Calculated properties

La2Rh3Bi2 [I213]; r²SCAN; volume 24.7 Å³/atom
orthorhombic AlVO2(BO3) [Pmma, orthorhombic]; r2SCAN+U; volume 10.4 Å³/atom
monoclinic Sc4CS3 [P2/c, monoclinic]; r²SCAN; volume 16.6 Å³/atom
SrPbSb2O8 [P-1]; r²SCAN; volume 13.4 Å³/atom
monoclinic CaFeO2 [C2/m, monoclinic]; r2SCAN+U; volume 11.9 Å³/atom [lab value: CaFeO2 (P4/mmm): volume = 12.69 Å³/atom (diffraction)]
orthorhombic Al9P [Cmcm, orthorhombic]; r²SCAN; volume 16.2 Å³/atom
tetragonal RhVS4 [P4_122, tetragonal]; r2SCAN+rVV10; volume 18.0 Å³/atom
hexagonal Y3SiN4H [P6_3mc, hexagonal]; r²SCAN; volume 13.3 Å³/atom
trigonal SiCO4 [P-3m1, trigonal]; r2SCAN+rVV10; volume 14.7 Å³/atom
orthorhombic Hf3WN6 [I2_12_12_1, orthorhombic], no spin; r²SCAN; volume 12.2 Å³/atom
trigonal Zr2TiO6 [P-31m, trigonal]; r²SCAN; volume 11.7 Å³/atom
hexagonal TiNb3Se6 [P6_322, hexagonal]; r2SCAN+rVV10; volume 20.4 Å³/atom
CaCrSi [P4/nmm]; r²SCAN; volume 20.7 Å³/atom
triclinic CuHfVO5 [P-1, triclinic]; r²SCAN; volume 13.7 Å³/atom
triclinic Ag5TiS4 [P-1, triclinic]; r2SCAN+rVV10; volume 18.7 Å³/atom
monoclinic CaBi2ZrS6 [P2/c, monoclinic]; r²SCAN; volume 26.6 Å³/atom
hexagonal NiFeAl2S5 [P6_3/mmc, hexagonal]; r2SCAN+rVV10; volume 19.1 Å³/atom
monoclinic In2SbTe2 [C2/m, monoclinic]; r2SCAN+rVV10; volume 36.6 Å³/atom
orthorhombic LiB2CN [Pnma, orthorhombic]; r²SCAN; volume 6.4 Å³/atom
monoclinic InSbO3 [P2_1, monoclinic]; r2SCAN+rVV10; volume 15.0 Å³/atom
rhombohedral NiGe(BO3)2 [R-3, rhombohedral]; r2SCAN+U; volume 8.6 Å³/atom
tetragonal V2NiCu [I4/mmm, tetragonal]; r²SCAN; volume 12.1 Å³/atom
triclinic AgCrVO4 [P-1, triclinic]; r2SCAN+U; volume 11.3 Å³/atom
cristobalite-type phosphorus oxynitride [I2_12_12_1, orthorhombic]; r²SCAN; volume 12.4 Å³/atom